{"formula": "orthorhombic MnFePdNi5", "sg": "Amm2", "case": "uniaxial ε_[010] = -3.6%, ε⊥ = 0", "xc": "DFT (PBE)", "mean NN distance [Å]": 2.464, "min. Fe–1NN distance [Å]": 2.433, "longest Fe bond length in the first coordination shell [Å]": 2.610}
{"formula": "monoclinic palladium diphosphide", "sg": "C2/c", "case": "biaxial ε∥ = +0.5%, (001) plane", "xc": "DFT-LDA", "remark": "without LO-TO splitting", "highest optical phonon frequency at Γ [cm⁻¹]": 470}
{"formula": "ilmenite CdSnO3", "sg": "R-3", "case": "+2.4% uniaxial strain along [0001], other dimensions held", "xc": "DFT (PBEsol)", "electron effective mass m* [m_e]": 0.16}
{"formula": "tetragonal KLaSn2O6", "sg": "P4/mmm", "xc": "r2SCAN meta-GGA", "remark": "doubtful", "hole effective mass mh* harmonically averaged over directions [m_e]": 2.028}
{"formula": "CsRb2FeO3", "sg": "C2/m", "xc": "PBE+U", "cell volume per atom [Å³/atom]": 22}
{"formula": "Ag", "sg": "Fm-3m", "xc": "GFN1-xTB (tight binding)", "cell volume per atom [Å³/atom]": 19, "expt.": "volume = 17.06 Å³/atom (diffraction)"}
{"formula": "MnP-type NiSi", "sg": "Pnma", "case": "+1% uniaxial strain along [010]", "xc": "AM05", "electronic DOS in a window of about ±0.2 eV centered on the Fermi energy [states/eV per atom]": 0.236, "energy relative to the unstrained structure [meV atom⁻¹]": 0.365, "uniaxial tensile stress (negative in compression) [GPa]": 0.732}
{"formula": "tetragonal ordered Hf0.5Zr0.5N", "sg": "P4/mmm", "case": "lattice fixed to that of HfTiN2", "xc": "DFT (PBE)", "remark": "without LO-TO splitting", "highest optical phonon frequency at Γ [cm⁻¹]": 607}
{"formula": "rhombohedral ordered ScGa0.5Al0.5O3", "sg": "R3", "xc": "DFT (PBEsol)", "cell volume per atom [Å³/atom]": 10}
{"formula": "rhombohedral Tl3SbS3", "sg": "R3m", "xc": "r2SCAN meta-GGA", "electron effective mass m* [m_e]": 0.39, "expt.": "electron mass = 0.12 m_e (10 K, from exciton line shapes in wavelength-modulated reflection)"}
{"formula": "rhombohedral ordered MgIn0.5Ga1.5O4", "sg": "R-3m", "case": "biaxial ε∥ = -0.8%, (0001) plane", "xc": "r2SCAN meta-GGA", "electron effective mass m* [m_e]": 0.30}
{"formula": "rhombohedral Y3InN4", "sg": "R-3m", "case": "-1.6% uniaxial deformation along [0001]", "xc": "r2SCAN meta-GGA", "average transverse strain [%]": 0.342}
{"formula": "Na4Br3Cl", "sg": "Pm-3m", "xc": "DFT-LDA", "cell volume per atom [Å³/atom]": 23}
{"formula": "tetragonal Na4PtO4", "sg": "I4/m", "xc": "revPBE", "electronic DOS in a window of about ±0.2 eV centered on the Fermi energy [states/eV per atom]": 1.051}
{"formula": "hexagonal HfCoB", "sg": "P-62m", "xc": "r2SCAN meta-GGA", "calculated VBM–CBM gap [eV]": 0.0}
{"formula": "rocksalt magnesium monoxide", "case": "biaxial ε∥ = +4.5%, (111) plane", "xc": "DFT-LDA", "calculated VBM–CBM gap [eV]": 3.8, "expt.": "unstrained MgO (Fm-3m): band gap = 7.8 eV"}
{"formula": "Mn6RuPtN2", "sg": "P4/mmm", "xc": "DFT (PBE)", "remark": "doubtful", "cell volume per atom [Å³/atom]": 12}
{"formula": "trigonal HgMn2SeTe2", "sg": "P3m1", "xc": "SevenNet-l3i5 (machine-learned potential)", "remark": "not the ground state", "G_Hill [GPa]": 11.30, "E_Hill [GPa]": 31.05, "single-crystal elastic constant C11 [GPa]": 58.12, "single-crystal elastic constant C12 [GPa]": 35.51, "single-crystal elastic constant C13 [GPa]": 28.41, "single-crystal elastic constant C33 [GPa]": 68.04}
{"formula": "RuMo7", "sg": "P2/m", "xc": "DFT (PBE)", "mass per unit volume [g/cm3]": 10.32, "mean NN distance [Å]": 2.705, "unit-cell edge length a [Å]": 2.735, "unit cell dimension b [Å]": 8.870, "unit cell dimension c [Å]": 5.209, "angle between the a and c axes of the conventional cell [deg]": 100.3}
{"formula": "Cu2Sb-type manganese aluminum germanide", "sg": "P4/nmm", "case": "uniaxial ε_[001] = -3%, ε⊥ = 0", "xc": "DFT (PBEsol)", "mean NN distance [Å]": 2.462, "min. Al–1NN distance [Å]": 2.460, "longest Al bond length in the first coordination shell [Å]": 2.723}
{"formula": "rocksalt common salt", "xc": "r²SCAN+rVV10", "heat of formation [eV per atom]": -2.1, "expt.": "formation enthalpy = -411 kJ/mol, or -2.13 eV/atom (298 K, thermochemical table)"}
{"formula": "trigonal RuNi3Cu2Al4", "sg": "P3m1", "xc": "DFT (PBEsol)", "mass per unit volume [g/cm3]": 6.332, "mean NN distance [Å]": 2.389, "unit-cell edge length a [Å]": 3.980, "unit cell dimension c [Å]": 9.793, "average of the 11 shortest interatomic distances from the Ru site [Å]": 2.590}
{"formula": "monoclinic NbW2Mo3", "sg": "C2/m", "case": "biaxial ε∥ = +0.8%, (001) plane", "xc": "DFT-LDA", "calculated VBM–CBM gap [eV]": 0.0}
{"formula": "BiSb3Te6", "case": "sheet", "xc": "PBEsol+D3(BJ)", "remark": "doubtful", "hole effective mass mh* harmonically averaged over directions [m_e]": 0.631}